Simulation summary

- MnNbAs2 (P-3m1), (10-10) surface, 9.3 Å film: DFT (PBEsol) work function φ 4.71 eV
- BiSbS2Br2 (Pmn21): PBE+D3 (remark: doubtful: it includes the strain energy of another functional's geometry) E<sub>f</sub> -0.64 eV/atom
- AsBr₂Pb₂Rb (P6̄m2): MACE-MPA-0 (machine-learned potential) average volume per atom 35.3 A^3/atom
- GeSi<sub>4</sub>C (Imm2, No. 44), (010) face, 3.6 Å thin film: DFT (LDA) surface formation energy 1.15 J/m^2
- HfMoN<sub>2</sub> (P-6m2, No. 187): DFT (PBEsol) N(E) within ~0.2 eV of E<sub>F</sub> 0.283 states/eV per atom, average electron speed at the Fermi level 2.382 10⁵ m/s, Hill shear modulus 196.4 GPa, polycrystalline Young's modulus (Hill) 487.7 GPa, elastic modulus C<sub>11</sub> 550.6 GPa, elastic modulus C<sub>12</sub> 182.1 GPa
- BaSrHfZrO<sub>6</sub> (F-43m, No. 216): HSE06@PBE calculated band gap E<sub>g</sub> 5.27 eV
- GaAl<sub>2</sub>PAs<sub>2</sub> (Cm, No. 8), neutral interstitial copper, 36 atoms per supercell, pure elements as reference: r2SCAN+D4 (remark: doubtful: it includes the strain energy of another functional's geometry) defect formation energy 2.22 eV
- WMoS<sub>4</sub> (P-6m2, No. 187): PBE+D3(BJ) lattice parameter a 3.152 Å, unit-cell edge length c 12.12 Å, calculated density 6.501 g/cc, avg. NN distance r<sub>NN</sub> 2.404 Å, mean nearest-neighbour (NN) distance of molybdenum for a coordination number of 6 2.400 Å
- Sb<sub>3</sub>TeSe<sub>2</sub> (P-3m1, No. 164), sulfur-for-tellurium substitution, 1 of 8 replaced: PBE+D3(BJ) lattice parameter a 4.149 Å, unit-cell edge length c 22.39 Å, mean dopant–neighbour distance over the 6 closest atoms 3.002 Å, per-atom volume change ΔV/V<sub>0</sub> -0.929 %
- HfTa2Mo2C5 (C2/m), (110) surface, 11.9 Å film: DFT (PBE) N(E) within ~0.2 eV of E<sub>F</sub> 0.361 states/eV per atom
- LuNi<sub>4</sub>Sn (F-43m, No. 216), neutral tin vacancy defect, 24 atoms per supercell, pure elements as reference: DFT (PBE) defect formation energy 1.38 eV
- Zn2SiO4 (I-42d), neutral Si vacancy, 28-atom cell: DFT (r2SCAN) mean radial displacement of the defect's first coordination shell (positive outward) 0.208 Å, maximum atomic displacement in the host lattice 0.351 Å
- beta-BiI (C2/m, No. 12): r2SCAN+D3(BJ) lattice parameter a 14.84 Å, unit-cell parameter b 4.373 Å, unit-cell edge length c 10.62 Å, β (conventional cell) 108.4 degrees [measured: a = 14.213, b = 4.423, c = 19.939 Å (single crystal, 295 K, single-crystal X-ray diffraction, on the paper's own axes)]
- PbSnS2 (R-3m), (10-10) surface, 4.8 Å film: DFT (PBE) electron affinity (EA) 3.85 eV
- ZrTiSi<sub>4</sub> (P2/c, No. 13), (001) face, 6.4 Å thin film: DFT (PBEsol) surface formation energy 2.21 J/m^2
- rutile HfO<sub>2</sub> (P4<sub>2</sub>/mnm, No. 136), (001) face, 8.1 Å thin film: HSE06@PBE VBM depth below vacuum 6.48 eV
- scheelite HfGeO<sub>4</sub>, neutral antisite germanium on the hafnium sublattice, 24 atoms per supercell, pure elements as reference: DFT (LDA) (remark: doubtful: it includes the strain energy of another functional's geometry) defect formation energy 8.40 eV
- Ga2PAs (C2), C substituting for P (site 3 of 3), 1 in 9: DFT (r2SCAN) (remark: doubtful: it includes the strain energy of another functional's geometry) energy of substitution 2.93 eV
- Ti<sub>5</sub>Te<sub>4</sub> (I4/m, No. 87): revTPSS N(E) within ~0.4 eV of E<sub>F</sub> 0.782 states/eV per atom
- wurtzite GaN (P6<sub>3</sub>mc, No. 186), neutral nitrogen vacancy defect, supercell size: 36 atoms: DFT (PBE) (remark: doubtful) net spin magnetic moment per cell 0.481 Bohr magnetons, largest local magnetic moment (spin contribution) 0.014 Bohr magnetons
- CaN<sub>2</sub> (I4/mmm, No. 139), neutral calcium vacancy defect, supercell of 24 atoms, under nitrogen-rich conditions: PET-MAD-S 1.6 (machine-learned potential) defect formation energy 0.70 eV
- Cs2Y2Hg2Se3S3 (Cm): DFT (r2SCAN) electron effective mass 0.30 m₀
- TiTa<sub>2</sub>NbC<sub>4</sub> (P2/m, No. 10), boron-for-carbon substitution (next to 1 Nb, 3 Ta and 2 Ti), with 25% boron: DFT (LDA) N(E) within ~0.4 eV of E<sub>F</sub> 0.314 states/eV per atom
- Sb<sub>4</sub>STe<sub>5</sub> (P1, No. 1), neutral antimony vacancy defect (site 1 of 4), 30 atoms per supercell, pure elements as reference: PBE+D3(BJ) defect formation energy 1.52 eV